{"formula": "GeSi2N4", "sg": "Pm", "case": "under biaxial strain of -3.6% in the (100) plane, other dimensions fixed", "xc": "GFN1-xTB (tight binding)", "reciprocal of the direction-averaged inverse hole effective mass [m₀]": 2.078, "E_strained − E_unstrained [meV/atom]": 41.10, "average of the two in-plane principal stresses (tension taken as positive) [GPa]": -16.59}
{"formula": "ordered In0.5Ga0.5Sb", "sg": "Cm", "xc": "r2SCANh", "calculated band gap Eg [eV]": 0.38, "measured": "In0.5Ga0.5Sb (alloy, F-43m): band gap 0.34 eV"}
{"formula": "SnGeO3", "sg": "C2/m", "xc": "r2SCAN+D3(BJ)", "minimum first-shell distance around Sn [Å]": 2.099, "longest Sn–X distance (X = first-shell neighbor) [Å]": 2.136}
{"formula": "InTaS2Se2", "sg": "Pm", "case": "+1% biaxial strain in the (100) plane, other dimensions held", "xc": "PBE0", "calculated band gap Eg [eV]": 1.40}
{"formula": "AuLi3", "sg": "P4/mmm", "xc": "PBE", "formation enthalpy [eV atom⁻¹]": 0.06}
{"formula": "LaIr3GeSi", "sg": "P6/mmm", "case": "-3% isotropic strain within the (0001) plane", "xc": "PBEsol", "unit-cell parameter a [Å]": 5.435, "c [Å]": 7.666, "D_calc [g/cm3]": 13.82, "average nearest-neighbour interatomic distance [Å]": 2.563, "minimum first-shell distance around La [Å]": 3.138, "longest La–X distance (X = first-shell neighbor) [Å]": 3.833}
{"formula": "YBaCuCrO5", "sg": "P4mm", "xc": "PBE", "DOS within ~0.2 eV of EF [states/eV per atom]": 0.291, "spin polarization P close to the Fermi level [%]": 77.76, "largest atomic spin magnetic moment [μB]": 2.406}
{"formula": "vanadium dioxide(B)", "sg": "C2/m", "case": "under +5.4% shear between [010] and [001]", "xc": "PBE", "calculated band gap Eg [eV]": 0.00, "measured": "VO2 (C2/m): band gap 0.6 eV (give or take 0.1, in a phase that strain holds, at an unstated temperature, by infrared spectroscopy and ellipsometry, on a twinned crystal)"}
{"formula": "Ba2PdHgO4", "sg": "P4/mmm", "xc": "PBEsol", "volume [Å3/atom]": 19.1}
{"formula": "Ba2LaCu2TaO8", "sg": "P4/mmm", "xc": "PBE", "remark": "doubtful: it includes the strain energy of another functional's geometry", "formation enthalpy [eV atom⁻¹]": -2.45}
{"formula": "L12 HfAl3", "sg": "Pm-3m", "xc": "PBE", "Poisson's ratio (Voigt–Reuss–Hill average)": 0.248, "speed of sound (longitudinal, polycrystalline) [km s⁻¹]": 5.467, "polycrystalline transverse sound velocity [km s⁻¹]": 3.166, "Debye temperature ΘD from the average sound velocity [K]": 406.1}
{"formula": "TaTiO4", "sg": "P-421m", "case": "on the lattice of TaNbO4", "xc": "PBEsol", "average nearest-neighbour interatomic distance [Å]": 2.003, "average distance from the Ti site to its 6 nearest neighbors [Å]": 2.043}
{"formula": "ordered Na0.5Li0.5Ge", "sg": "C2/c", "xc": "PET-OMat-S (machine-learned potential)", "volume [Å3/atom]": 26.6}
{"formula": "ordered In1.5Al0.5O3", "sg": "R3", "xc": "PBE0@PBE", "calculated minimum direct energy gap [eV]": 4.143}
{"formula": "Cs2Te (cesium telluride)", "sg": "P63/mmc", "xc": "MACE-MPA-0 (machine-learned potential)", "volume [Å3/atom]": 51.8}
{"formula": "Li2HN", "sg": "R3m", "xc": "PBE", "volume [Å3/atom]": 8.4}